Computed values

## Pt (platinum) (space group Fm-3m)
PBE results
density of states within about 0.2 eV of the Fermi level: 1.877 states/eV per atom
mean Fermi velocity: 4.062 10⁵ m/s

## ordered Ta0.75Nb0.25C (space group Cmmm), ε_[001] = +3%, uniaxial
PET-OMat-S (machine-learned potential) results
volume: 11 Å³/atom

## paraelectric lithium metaniobate, ε_[1-100] = +3%, uniaxial
PBEsol results
lattice constant a: 5.294 Å
lattice constant c: 13.52 Å
density: 4.572 g/cm³
mean distance to the nearest neighbour: 1.981 Å
shortest distance from Nb to its first shell of neighbours: 1.972 Å
longest distance from Nb to its first shell of neighbours: 1.992 Å
experimental value: unstrained LiNbO3 (R-3c): a = 5.138, c = 13.499 Å (diffraction); unstrained LiNbO3 (trigonal, R3c): density 4.64 g/cm³ (X-ray density)

## ordered Ge0.625Si0.375 (space group P3m1)
LDA results
lowest optical phonon at the zone centre (negative if imaginary): 55.76 cm⁻¹

## Bi2Sn2Ni3 (space group Cm)
MACE-MPA-0 (machine-learned potential) results
shear modulus (Hill average): 32.78 GPa
Young's modulus (Hill average): 86.36 GPa
Poisson's ratio (Hill average): 0.318
longitudinal speed of sound in a polycrystal: 3.516 km/s
transverse speed of sound in a polycrystal: 1.819 km/s
elastic Debye temperature: 223.7 K

## PdSi (palladium monosilicide) (space group Fm-3m)
LDA results
volume: 15 Å³/atom
experimental value: PdSi (Pnma): volume 14.51 Å³/atom (diffraction)

## ordered In0.25Ga0.75N (space group Pmn21)
PBEsol results
lattice constant a: 3.256 Å
lattice constant b: 11.36 Å
lattice constant c: 5.317 Å
density: 6.415 g/cm³
mean distance to the nearest neighbour: 1.962 Å

## InBP2 (space group R3m), biaxial ε∥ = +3%, (10-10) plane
PBE results
volume: 19 Å³/atom

## ordered Cd2MnS1.5Se1.5 (space group P3m1)
revTPSS results
electron effective mass: 0.09 m_e

## ordered SnS1.5Te0.5 (space group Ima2)
PBE results
volume: 27 Å³/atom

## Sn6Mn6Hf (space group P6/mmm)
PBE results
density of states within about 0.4 eV of the Fermi level: 0.550 states/eV per atom
spin polarisation near the Fermi level: -4.64 %
largest spin moment on one atom: 2.352 μB
experimental value: ordered moment 2.18 μB (for Mn, at 2 K, by neutron diffraction)

## AuScF4 (space group Cmmm)
r2SCAN results
electron effective mass: 0.74 m_e

## CaMgAgN (space group F-43m)
PET-OMat-S (machine-learned potential) results
formation energy: 0.2 eV/atom

## Mg5Zn2O7 (space group I4/mmm)
rigid-ion Morse (force field) results
remark: without LO-TO splitting
highest zone-center phonon: 697 cm-1

## ordered Hf0.25Ti0.75O2 (space group P3m1)
HSEsol results
calculated band gap: 4.9 eV

## ordered Mg0.2Zn0.8O (space group I-4m2), biaxial ε∥ = +1%, (110) plane
rigid-ion Morse (force field) results
energy relative to the unstrained cell: 0.520 meV/atom
mean in-plane stress, positive in tension: 0.694 GPa